Calculations on Sn2CuPdLa (100) (space group P4/nmm) (film 4.5 angstroms in thickness) with rev-vdW-DF2 yield a work function φ of 4.13 eV.
Calculations on SrLu2F8 (space group C2/m) with LDA yield a calculated band gap Eg of 6.39 eV.
With LDA, we obtain for La5SiTe4 (110) (space group I4/m) (film 14.2 angstroms in thickness) a work function φ of 3.25 eV.
With HSE06, we obtain for a substitutional Hf impurity at the Sc site in Ga2Cu3Sc (space group P6_3/mmc) (substituted fraction x = 1/6) a substitutional energy of 0.41 eV.
With HSE06, we obtain for the neutral Ti vacancy in WVTiSi6 (space group P2) (vs. pure elements, 36 atoms/cell) (remark: doubtful: it includes the strain energy of another functional's geometry) a formation enthalpy of 3.62 eV.
Calculations on a substitutional Li impurity at the Nb site in A15 Nb3Te (doped with 16.7% lithium) with vdW-DF3-opt1 yield an electronic density of states near the Fermi level (within about 0.4 eV) of 0.684 states/eV per atom.
With mBEEF, we obtain for a substitutional Se impurity at the O site (site 3 of 3) in Nb3CaO6 (space group Immm) (substituted fraction x = 1/24) (remark: doubtful: it includes the strain energy of another functional's geometry) a substitutional energy of 5.25 eV.
When HfO2 (P21/c) is measured, the volume is 11.53 Å³/atom (diffraction). With PET-MAD-S 1.6 (machine-learned potential), we obtain for anatase hafnium dioxide a volume per atom of 14.0 Å3/atom.
With HISS, we obtain for Ga4Ag2Sc3 (space group C2/m) a calculated band gap Eg of 0.00 eV.
With BEEF-vdW, we obtain for V6FeIr (space group Pm-3) a ΔHf of -0.31 eV/atom.
With HSE06, we obtain for a neutral Na vacancy in Na2Ga2GeSe6 (space group Fdd2) (44-atom cell) a calculated largest gap near EF of 1.471 eV, a calculated highest occupied to lowest unoccupied eigenvalue gap of 1.220 eV, a total magnetic moment per cell of 1 Bohr magnetons and a largest on-site spin moment of 0.379 Bohr magnetons.
With r²SCAN, we obtain for Pt3TiNi2Al9 (space group R3) a theoretical density of 7.006 g/cc, a mean nearest-neighbor separation of 2.487 angstrom, a lattice parameter a of 7.315 angstrom, a lattice parameter c of 15.24 angstrom, a mean interatomic distance between nickel and its 11 nearest neighbouring atoms of 2.648 angstrom and a mean interatomic distance between titanium and its 11 nearest neighbouring atoms of 2.697 angstrom.
Calculations on Mo2Nb (001) (space group I4/mmm) (film 9.5 angstroms in thickness) with PBEsol yield an electronic density of states near the Fermi level (within about 0.2 eV) of 1.641 states/eV per atom.
With r2SCAN+D3(BJ)-ATM, we obtain for the (100) surface of TiPd2Sn (space group I4/mmm) (4.3 Å film) a surface energy γ of 1.63 J m⁻².
With HSE06, we obtain for the (11-20) surface of CaNiO3 (space group R-3c) (5.3 Å film) a calculated band gap Eg of 1.29 eV.
Calculations on the neutral O vacancy (site 8 of 8) in Ga2Mg3GeO8 (space group Cm) (vs. pure elements, 28 atoms/cell) with LDA (remark: doubtful: it includes the strain energy of another functional's geometry) yield a formation enthalpy of 6.00 eV.